{"formula": "Pd2AgZn", "sg": "Fm-3m", "case": "at 12 GPa", "xc": "HISS", "mean atomic volume [Å³/atom]": 14}
{"formula": "CrTa₇", "sg": "Cmmm", "xc": "SevenNet-l3i5 (machine-learned potential)", "mean atomic volume [Å³/atom]": 18}
{"formula": "Ti₄Ta₂C₃N₃", "sg": "P3m1", "xc": "MACE-MPA-0 (machine-learned potential)", "C44 [GPa]": 122.3, "VRH Poisson's ratio": 0.248, "speed of sound (longitudinal, polycrystalline) [km s⁻¹]": 7.446, "transverse acoustic velocity vT in polycrystalline form [km s⁻¹]": 4.312, "θD from the mean sound velocity [K]": 656.7}
{"formula": "In₃CuCo", "sg": "P3m1", "case": "under biaxial strain of +3% in the (112̄0) plane, other dimensions fixed", "xc": "HSE06", "DOS near EF (about ±0.2 eV) [states/eV per atom]": 0.309}
{"formula": "Zn₂Mg₃SeTe₄", "sg": "R3m", "xc": "PBEsol", "formation energy from the elements [eV atom⁻¹]": -0.7}
{"formula": "Al₂CuAuSe₄", "sg": "I4̄", "xc": "PBEsol", "lowest optical-branch frequency at the BZ center (negative for an imaginary mode) [cm^-1]": 20.31}
{"formula": "Rb₂CsI₃", "sg": "P3̄m1", "xc": "PBEsol", "C13 [GPa]": 8.98, "C33 [GPa]": 14.15, "C44 [GPa]": 8.75, "VRH Poisson's ratio": 0.298, "speed of sound (longitudinal, polycrystalline) [km s⁻¹]": 2.155, "transverse acoustic velocity vT in polycrystalline form [km s⁻¹]": 1.155}
{"formula": "ZnAuPt", "sg": "I4mm", "xc": "r2SCAN-L", "calculated VBM–CBM gap [eV]": 0.0}
{"formula": "ZnLaPO", "sg": "R3̄m", "case": "uniaxial [112̄0] strain of -3%", "xc": "r2SCAN+D3(BJ)", "mean atomic volume [Å³/atom]": 18}
{"formula": "HfK₂F₄Br₂", "sg": "C2/m", "xc": "r²SCAN", "maximum phonon frequency at Γ (simulation cell) [cm^-1]": 592.1}
{"formula": "K2SnNbO6", "sg": "Fm-3m", "xc": "PET-OMAD-S (machine-learned potential)", "G_VRH [GPa]": 78.02, "polycrystalline Young's modulus (Hill) [GPa]": 199.4, "C11 [GPa]": 307.6, "C12 [GPa]": 70.79, "C44 [GPa]": 58.65, "VRH Poisson's ratio": 0.278}
{"formula": "TiRh3", "sg": "Pm-3m", "case": "+1.5% uniaxial strain along [111]", "xc": "MS2", "DOS near EF (about ±0.2 eV) [states/eV per atom]": 0.783, "average Fermi velocity [10⁵ m/s]": 4.381}
{"formula": "monoclinic hafnium molybdate", "sg": "C2/c", "case": "uniaxial [100] strain of -3%", "xc": "HSE06", "mean atomic volume [Å³/atom]": 13}
{"formula": "KAgF2", "sg": "P63/mmc", "case": "+3% biaxial strain in the (11-20) plane, other dimensions held", "xc": "LDA (VWN)", "calculated Eg^dir [eV]": 1.797}
{"formula": "GaSrSb", "sg": "P3m1", "xc": "HSE06", "calculated VBM–CBM gap [eV]": 0.3}
{"formula": "GaCuSiSe₄", "sg": "I4̄", "xc": "mBJ", "remark": "doubtful", "harmonic mean of the directional hole effective masses [m₀]": 0.667}
{"formula": "CuLaMgP₂", "sg": "P3m1", "case": "-2.4% (112̄0) biaxial strain", "xc": "PBEsol", "lowest optical-branch frequency at the BZ center (negative for an imaginary mode) [cm^-1]": 100.8}
{"formula": "AlKSbH", "sg": "R3m", "case": "+1% (0001) biaxial strain", "xc": "r²SCAN", "remark": "without LO-TO splitting", "highest optical phonon frequency at Γ [cm^-1]": 1608}
{"formula": "YCu2Al3", "sg": "P6/mmm", "xc": "HSE06", "lowest optical-branch frequency at the BZ center (negative for an imaginary mode) [cm^-1]": 124.8}
{"formula": "Ga₃BAsSb₂P", "sg": "Pm", "xc": "PET-OMAD-S (machine-learned potential)", "remark": "without LO-TO splitting", "highest optical phonon frequency at Γ [cm^-1]": 644}
{"formula": "ScHfZr2", "sg": "P4/mmm", "xc": "PBEsol", "bulk modulus B0 [GPa]": 89}
{"formula": "SnSc₃", "sg": "P6₃/mmc", "xc": "LDA", "DOS near EF (about ±0.2 eV) [states/eV per atom]": 1.826}
{"formula": "InSc₂C", "sg": "R3m", "xc": "r²SCAN", "remark": "without LO-TO splitting", "highest optical phonon frequency at Γ [cm^-1]": 515}
{"formula": "Sn₂InAg", "sg": "Pmm2", "xc": "HSE06", "remark": "doubtful: it relaxed to a cell whose proportions differ from the given one's by over 8%", "calculated VBM–CBM gap [eV]": 0.0}
{"formula": "Cd₃AsClI₂", "sg": "Pm", "xc": "MACE-MPA-0 (machine-learned potential)", "mean atomic volume [Å³/atom]": 37}
{"formula": "rhombohedral Bi2Te3", "sg": "R-3m", "case": "-1.2% uniaxial strain along [1-100]", "xc": "GFN1-xTB (tight binding)", "strain-induced change in total energy [meV atom⁻¹]": 0.368, "applied uniaxial stress (σ > 0 for tension) [GPa]": -0.318}
{"formula": "ordered Ga₀.₂In₀.₈As", "sg": "Cm", "xc": "HSE06", "formation energy from the elements [eV atom⁻¹]": -0.4}
{"formula": "CuIr₂Mg₃", "sg": "Cmmm", "xc": "AM05", "mean atomic volume [Å³/atom]": 15}
{"formula": "PdYLiSi", "sg": "F4̄3m", "xc": "PET-OMat-S (machine-learned potential)", "speed of sound (longitudinal, polycrystalline) [km s⁻¹]": 5.050, "transverse acoustic velocity vT in polycrystalline form [km s⁻¹]": 2.544, "θD from the mean sound velocity [K]": 331.5}
{"formula": "Al₂Ba₂O₅", "sg": "I4̄2m", "xc": "r²SCAN", "formation energy from the elements [eV atom⁻¹]": -3.1}
{"formula": "chalcostibite copper antimony disulphide", "case": "-1% (001) biaxial strain", "xc": "r²SCAN", "unit-cell edge length a [Å]": 6.022, "length of lattice vector b [Å]": 3.754, "c [Å]": 14.69, "theoretical density [g/cm^3]": 4.990, "mean nearest-neighbour distance [Å]": 2.320, "minimum first-shell coordination distance d_min of Cu [Å]": 2.274, "experiment": "CuSbS2 (Pnma): a = 6.018, b = 3.796, c = 14.495 Å (diffraction, on the paper's own axes); unstrained CuSbS2 (chalcostibite, Pnma): density = 4.959 g/cm³ (natural mineral, specific gravity)"}
{"formula": "SnHgNa₂S₄", "sg": "I4̄", "xc": "PBEsol", "bulk modulus B0 [GPa]": 29}